First-principles data

CdPtGe2O4 (Cm)
functional: rev-vdW-DF2
near-Fermi-level density of states (DOS, window half-width ≈ 0.2 eV): 0.240 states/eV per atom

Ni6CSi2 (P-62m)
functional: r2SCAN meta-GGA
near-Fermi-level density of states (DOS, window half-width ≈ 0.2 eV): 0.265 states/eV per atom

Li4Au2GaPb (R3m), -1% biaxial strain in the (10-10) plane
functional: DFT (PBE)
near-Fermi-level density of states (DOS, window half-width ≈ 0.2 eV): 0.287 states/eV per atom
E(ε) − E(0): 0.981 meV/atom
average of the two in-plane principal stresses (tension taken as positive): -0.804 GPa

Co2PI (P-6m2)
functional: vdW-DF-cx
near-Fermi-level density of states (DOS, window half-width ≈ 0.2 eV): 0.817 states/eV per atom
⟨vF⟩: 2.906 10⁵ m/s

PtNiGeSi (Pmn2_1), (100) biaxial strain, ε = +0.8%
functional: DFT (PBE)
near-Fermi-level density of states (DOS, window half-width ≈ 0.2 eV): 0.311 states/eV per atom
E(ε) − E(0): 1.022 meV/atom
average of the two in-plane principal stresses (tension taken as positive): 1.468 GPa

AgCuAl4 (I422)
functional: DFT-LDA
near-Fermi-level density of states (DOS, window half-width ≈ 0.2 eV): 0.349 states/eV per atom

In4O4SSe (Pmmm), (001) biaxial strain, ε = +1%
functional: DFT (PBE)
remark: doubtful
near-Fermi-level density of states (DOS, window half-width ≈ 0.2 eV): 0.027 states/eV per atom

Rb2WCl6 (Fm-3m), lattice parameters set to Cs2WCl6 values
functional: PW91
near-Fermi-level density of states (DOS, window half-width ≈ 0.2 eV): 1.452 states/eV per atom

In2SbF (P-6m2), 1 GPa
functional: rev-vdW-DF2
remark: doubtful
near-Fermi-level density of states (DOS, window half-width ≈ 0.2 eV): 0.411 states/eV per atom

cubic perovskite SrNbO3
functional: AM05
near-Fermi-level density of states (DOS, window half-width ≈ 0.2 eV): 0.235 states/eV per atom

VWS4 (P-6m2)
functional: LDA (VWN)
near-Fermi-level density of states (DOS, window half-width ≈ 0.2 eV): 0.507 states/eV per atom
maximum atom-resolved spin moment: 0.001 μB

CaTi2S4 (P2/m)
functional: DFT-LDA
near-Fermi-level density of states (DOS, window half-width ≈ 0.2 eV): 0.629 states/eV per atom

β-CoAl, 15 GPa
functional: DFT-LDA
near-Fermi-level density of states (DOS, window half-width ≈ 0.2 eV): 0.353 states/eV per atom
⟨vF⟩: 3.643 10⁵ m/s

Co2PtCu4 (R3m)
functional: LDA (VWN)
near-Fermi-level density of states (DOS, window half-width ≈ 0.2 eV): 0.804 states/eV per atom
electron spin polarization in an energy window around EF: -57.43 %
maximum atom-resolved spin moment: 1.669 μB

TaRuIrCo (Pmmm), +3.6% strain along the [010] axis, no transverse cell relaxation
functional: DFT (PBE)
near-Fermi-level density of states (DOS, window half-width ≈ 0.2 eV): 0.914 states/eV per atom
⟨vF⟩: 3.649 10⁵ m/s
E(ε) − E(0): 21.91 meV/atom
uniaxial stress (tension positive): 13.44 GPa

Co3NiCu3Ag (P-6m2)
functional: DFT (PBEsol)
near-Fermi-level density of states (DOS, window half-width ≈ 0.2 eV): 0.831 states/eV per atom
electron spin polarization in an energy window around EF: -61.79 %
maximum atom-resolved spin moment: 1.641 μB

Cs2CdHgH6 (Fm-3m)
functional: DFT (PBE)
near-Fermi-level density of states (DOS, window half-width ≈ 0.2 eV): 0.126 states/eV per atom

Ta5Al2C3 (R-3m), +1% biaxial strain in the (0001) plane
functional: r2SCAN meta-GGA
near-Fermi-level density of states (DOS, window half-width ≈ 0.2 eV): 0.199 states/eV per atom
E(ε) − E(0): 3.839 meV/atom
average of the two in-plane principal stresses (tension taken as positive): 4.310 GPa

Pt3TeSe5 (P3m1), ε_biax = +2.4% in the (0001) plane, all other strains zero
functional: DFT-LDA
near-Fermi-level density of states (DOS, window half-width ≈ 0.2 eV): 0.355 states/eV per atom

Mg2LuB6 (Cmmm)
functional: DFT (PBE)
near-Fermi-level density of states (DOS, window half-width ≈ 0.2 eV): 0.187 states/eV per atom

Pt3Ni3Sn2 (P-4m2), uniaxially strained by -2.4% along [110]
functional: vdW-DF-cx
remark: doubtful
near-Fermi-level density of states (DOS, window half-width ≈ 0.2 eV): 0.388 states/eV per atom

IrCoNi2Si4 (Pm), on the lattice of IrPtNi2Si4
functional: DFT (PBE)
near-Fermi-level density of states (DOS, window half-width ≈ 0.2 eV): 0.351 states/eV per atom

TaHf2C3 (Immm), lattice parameters set to TaTi2C3 values
functional: DFT (PBE)
near-Fermi-level density of states (DOS, window half-width ≈ 0.2 eV): 0.217 states/eV per atom

Hf4WN5 (I4/mmm)
functional: DFT (PBE)
remark: doubtful
near-Fermi-level density of states (DOS, window half-width ≈ 0.2 eV): 0.352 states/eV per atom

SnSi2 (P-3m1)
functional: DFT-LDA
near-Fermi-level density of states (DOS, window half-width ≈ 0.2 eV): 0.289 states/eV per atom

CaCu5-type LaCo5
functional: DFT (PBE)
near-Fermi-level density of states (DOS, window half-width ≈ 0.2 eV): 1.520 states/eV per atom
electron spin polarization in an energy window around EF: -80.11 %
maximum atom-resolved spin moment: 1.441 μB
observed: ordered moment = 1.6 μB (for Co, 293 K, time-of-flight neutron powder diffraction)

Ga4Se3Te3 (P2/m)
functional: PBE+D3(BJ)
near-Fermi-level density of states (DOS, window half-width ≈ 0.2 eV): 0.349 states/eV per atom

PbAlAsSe (P4/mmm)
functional: DFT (PBE)
near-Fermi-level density of states (DOS, window half-width ≈ 0.2 eV): 0.241 states/eV per atom
⟨vF⟩: 9.782 10⁵ m/s

VW (I41/amd), -4.5% biaxial strain in the (001) plane
functional: DFT (PBEsol)
near-Fermi-level density of states (DOS, window half-width ≈ 0.2 eV): 0.768 states/eV per atom
E(ε) − E(0): 80.74 meV/atom
average of the two in-plane principal stresses (tension taken as positive): -21.89 GPa

bcc Fe (Im-3m)
functional: DFT (PBEsol)
near-Fermi-level density of states (DOS, window half-width ≈ 0.2 eV): 0.942 states/eV per atom
⟨vF⟩: 4.119 10⁵ m/s
electron spin polarization in an energy window around EF: 46.63 %
modulus of rigidity (Hill average): 100.3 GPa
E_Hill: 260.1 GPa
elastic modulus C11: 307.5 GPa
observed: shear modulus = 80 GPa (α, 298 K), Young's modulus = 206 GPa (commercially pure), C11 = 230 GPa (single crystal, 300 K)

rock-salt ZrAs, (001) biaxial strain, ε = +0.5%
functional: r2SCAN meta-GGA
near-Fermi-level density of states (DOS, window half-width ≈ 0.2 eV): 0.502 states/eV per atom
⟨vF⟩: 7.403 10⁵ m/s

Ni3Al4 (R-3m), sheared by +2.25% between the [0001] and [1-100] axes
functional: DFT (PBE)
near-Fermi-level density of states (DOS, window half-width ≈ 0.2 eV): 0.572 states/eV per atom